First-principles data

Calculations on GaSbO4 (space group #12) with r2SCANh+SOC yield a calculated band gap of 3.13 eV. With HSE, we obtain for LaAlGe (space group P6/mmm) a calculated band gap of 0.00 eV. When LaAlGe (I41md) is measured, the band gap is 0 eV (a metal, no gap). With HSE, we obtain for AgAlO2 (space group I-42d) a calculated band gap of 2.33 eV. In experiments on AgAlO2 (β, cristobalite type), the band gap is 2.95 eV. Calculations on cubic ZnKF3 with GW (G0W0 from r2SCAN) yield a calculated band gap of 7.93 eV. Calculations on W5V3 (space group #229) (on the lattice of Ta3W5) with HSE yield a calculated band gap of 0.00 eV. With DFT-LDA, we obtain for Zr3S3Se2Te (space group #156) (-1.6% biaxial strain in the (0001) plane) a calculated band gap of 0.00 eV. With r²SCAN, we obtain for InCdMoF6 (space group #149) a calculated band gap of 1.97 eV. Calculations on chalcopyrite SnCdAs2 (space group #122) (+0.8% biaxial strain in the (110) plane) with HSE yield a calculated band gap of 0.25 eV. In the lab, unstrained SnCdAs2 (I-42d) shows a band gap of 0.26 eV. Calculations on SnRe3Ge2 (space group #191) with HSE yield a calculated band gap of 0.00 eV. Calculations on Au2NaPSe4 (space group #23) (at 1.5 GPa) with GW (G0W0 from r2SCAN) yield a calculated band gap of 2.01 eV. Calculations on Mg2SeS (space group P4/mmm) (1 + 1 superlattice) with MS-PBEl yield a calculated band gap of 2.71 eV. With PBEsol+DMFT, we obtain for VWN2 (space group Pmm2) a calculated band gap of 0.00 eV. With r²SCAN, we obtain for SnV2 (space group #139) (+1% biaxial strain in the (100) plane) a calculated band gap of 0.00 eV. Calculations on Ga4SrO7 (space group #15) with r²SCAN yield a calculated band gap of 3.21 eV. Calculations on Mn6CrVNb4 (space group #139) with MS2 yield a calculated band gap of 0.00 eV. With optB88-vdW, we obtain for Ti2PbBaO6 (space group #25) a calculated band gap of 2.14 eV. With HSE, we obtain for Ag2CuC3N3S3 (space group #8) (+3.6% biaxial strain in the (001) plane, other dimensions held) a calculated band gap of 3.20 eV. Calculations on CuPd2Ca2 (space group #71) with GGA-PBEsol yield a calculated band gap of 0.00 eV. Calculations on NiPtTi2Ge2 (space group #160) with GW (G0W0 from r2SCAN) yield a calculated band gap of 1.14 eV. With HSE, we obtain for NaCN (space group Cc) a calculated band gap of 6.80 eV. With DD-r2SCANH+SOC, we obtain for Li3H3I2ClBr3 (space group #8) (+1% biaxial strain in the (001) plane, other dimensions held) a calculated band gap of 6.67 eV. Calculations on SnClBr3 (space group #9) (on the lattice of PtClBr3) with HSE06+D3(BJ) yield a calculated band gap of 2.52 eV. With WC, we obtain for TiHf2Mg (space group #123) a calculated band gap of 0.00 eV. With mBEEF, we obtain for ZnGeO3 (space group C2/m) a calculated band gap of 2.26 eV. Calculations on Ta2BaAs2O11 (space group #166) (+2.4% biaxial strain in the (11-20) plane, other dimensions held) with HSE yield a calculated band gap of 4.29 eV. With WC, we obtain for MoRbTeO6 (space group #149) (+1% uniaxial strain along [0001], other dimensions held) a calculated band gap of 0.00 eV. Calculations on Sb2O2Te (space group #139) with HSE yield a calculated band gap of 0.00 eV. Calculations on CrCaOTe (space group #31) with HISS (remark: doubtful: it relaxed to a cell whose proportions differ from the given one's by over 8%) yield a calculated band gap of 0.53 eV. With HSE, we obtain for BeKP (space group #194) a calculated band gap of 1.88 eV. With B3LYP, we obtain for PtSn3S3Se5 (space group #156) a calculated band gap of 1.25 eV. With GLLB-SC, we obtain for half-Heusler MgLiP (space group #216) a calculated band gap of 2.95 eV. As measured, it has a band gap of 2.43 eV (optical). With rVV10, we obtain for Ga4HgSb4Te (space group #160) (-1% uniaxial strain along [11-20]) a calculated band gap of 0.00 eV.